Simulation summary

With PET-OMat-S (machine-learned potential), we obtain for ZrWN2 (space group Imm2) a cell volume per atom of 11.2 Å3/atom.

Calculations on GeSi13 (space group R3m) (-3% uniaxial strain along [1-100], other dimensions held) with PBE yield a strain energy of 10.64 meV/atom and a uniaxial tensile stress (negative in compression) of -5.586 GPa.

Calculations on rhombohedral AlBiO3 with PBE yield a theoretical smallest direct gap of 2.931 eV.

Calculations on chromium borate (CrBO3) (space group R-3c) with PBEsol yield a lowest zone-centre optic mode frequency (negative when imaginary) of 265.1 cm⁻¹.

Calculations on Ge2BiIn3Te8 (space group Pm) with LDA (remark: doubtful: it includes the strain energy of another functional's geometry) yield a ΔE_f of -0.03 eV/atom.

Calculations on BaGa2Si2O8 (space group P-3) with PBEsol (remark: doubtful) yield a harmonic mean of the directional hole effective masses of 7.807 m_0.

Calculations on wurtzite MgTe (space group P63mc) (-2% biaxial strain in the (11-20) plane) with PET-MAD-S 1.6 (machine-learned potential) yield a cell volume per atom of 33.2 Å3/atom. Experiment gives unstrained MgTe (P63mc) a volume of 32.42 Å³/atom (diffraction).

With LDA, we obtain for lead sulfide (PbS) (space group Fm-3m) (at the lattice parameters of PbSe) a bulk modulus B_0 of 42 GPa. Experimentally, unstrained PbS (Fm-3m) has a bulk modulus of 52 GPa.

Calculations on Sn2GeSi (space group Pmm2) ((001)-plane biaxial strain: +1.5%) with r2SCAN+D3(BJ) yield a theoretical energy gap of 0.00 eV.

With r2SCAN, we obtain for Zr2HfBa3O9 (space group P4/mmm) a ΔE_f of -3.69 eV/atom.

With PBEsol, we obtain for lutetium pyrosilicate (Lu2Si2O7) (space group C2/m) ((010)-plane biaxial strain: -1%) a cell volume per atom of 12.4 Å3/atom. Experimentally, unstrained Lu2Si2O7 (C2/m) has a volume of 12.51 Å³/atom (293 K, diffraction).

Calculations on Ta2CoRbO7 (space group Pmma) with PBE+U yield a ΔE_f of -2.72 eV/atom.

Calculations on ZnHgS2 (space group P3m1) ((10-10)-plane biaxial strain: -0.5%) with HSE06@PBE yield a theoretical smallest direct gap of 1.465 eV.

With SevenNet-0 (machine-learned potential), we obtain for Nb2HfN3 (space group I4/mmm) a cell volume per atom of 11.5 Å3/atom.

With PBE, we obtain for GaAlNAs (space group P3m1) (+1.6% biaxial strain in the (0001) plane, other dimensions held) a theoretical energy gap of 0.00 eV.

Calculations on Cr2TiNbN2 (space group P4mm) with PBE yield a free-carrier plasma energy averaged over all directions of 5.192 eV, an in-plane Drude plasma frequency of 6.056 eV, an intraband plasma energy for polarisation parallel to the c axis of 2.742 eV, a directionally averaged resistivity–mean free path product of 10.54 10⁻¹⁶ Ω m², a basal-plane resistivity scaling figure of merit (ρ_0λ) of 7.988 10⁻¹⁶ Ω m² and a ρ × λ parallel to the c axis of 29.15 10⁻¹⁶ Ω m².

Calculations on AlInSc2N4 (space group C2/m) with PBE yield a d_min(Sc–first shell) of 2.179 Å and a longest Sc bond length in the first coordination shell of 2.333 Å.

With r2SCAN, we obtain for VMo2WS8 (space group P-6m2) a net spin moment of 0.08 μ_B/atom.

Calculations on GeSiO4 (space group C2) ((001)-plane biaxial strain: +0.8%) with GLLB-SC yield a theoretical smallest direct gap of 7.683 eV.

Calculations on PdNi3 (space group C2/m) with EAM (force field) yield a bulk modulus B_0 of 156 GPa.

Calculations on SnGeS2 (space group Pmc21) (at the lattice parameters of SnGeSe2) with MS2 yield a theoretical energy gap of 1.55 eV.

With PET-OMat-S (machine-learned potential), we obtain for GeSi3 (space group P3m1) ((10-10)-plane biaxial strain: -2%) a cell volume per atom of 20.5 Å3/atom.

Calculations on GaInN2 (space group P3m1) ((10-10)-plane biaxial strain: +1%) with GFN1-xTB (tight binding) yield a strain energy of 1.458 meV/atom and a mean in-plane stress σ_∥ (positive = tensile) of 1.552 GPa.

Calculations on Ni3CrLa11Ge6 (space group Cm) with PBE yield a ΔE_f of -0.61 eV/atom.

Calculations on rocksalt lutetium monosulfide with PBEsol (remark: without LO-TO splitting) yield a highest optical phonon frequency at Γ of 293 cm⁻¹.

Calculations on Cd3HgSe3Te (space group P3m1) with PBEsol+D3(BJ) yield a cell volume per atom of 28.7 Å3/atom.

Calculations on LiCo3C (space group Pm-3m) (spins ferromagnetic) with MS2 yield a theoretical energy gap of 0.00 eV.

With LDA, we obtain for vanadium(III) oxychloride (VOCl) (space group Pmmn) ((001)-plane biaxial strain: +2.25%) (remark: doubtful: it relaxed to a cell whose proportions differ from the given one's by over 8%) a cell volume per atom of 15.3 Å3/atom. As measured, unstrained VOCl (Pmmn) has a volume of 16.44 Å³/atom (diffraction).

With LDA, we obtain for diamond-cubic germanium (space group Fd-3m) a Hill-averaged shear modulus G_H of 47.84 GPa, a Young's modulus (Voigt–Reuss–Hill average) of 116.4 GPa, an elastic stiffness constant C11 of 115.0 GPa, an elastic stiffness constant C12 of 44.98 GPa, an elastic stiffness constant C44 of 58.99 GPa and a Poisson's ratio (Voigt–Reuss–Hill average) of 0.216. Experimentally, Ge (Fd-3m) has a shear modulus of 54.8 GPa, a Young's modulus of 130 GPa, a C11 of 128.53 GPa (single crystal, 293 K, high purity), a C12 of 48.23 GPa (single crystal, 298 K), a C44 of 67.1 GPa (at room temperature, by ultrasonic waves, on a single crystal) and a Poisson's ratio of 0.273 (300 K).

With rev-vdW-DF2, we obtain for Mo2SSeTe2 (space group P3m1) a ΔE_f of -0.51 eV/atom.

With PBE, we obtain for SnSi5Ge6 (space group P-4m2) a cell volume per atom of 23.1 Å3/atom.

Calculations on Cr2FeKO8 (space group C2/m) ((001)-plane biaxial strain: +1%) with SevenNet-l3i5 (machine-learned potential) yield a cell volume per atom of 16.4 Å3/atom.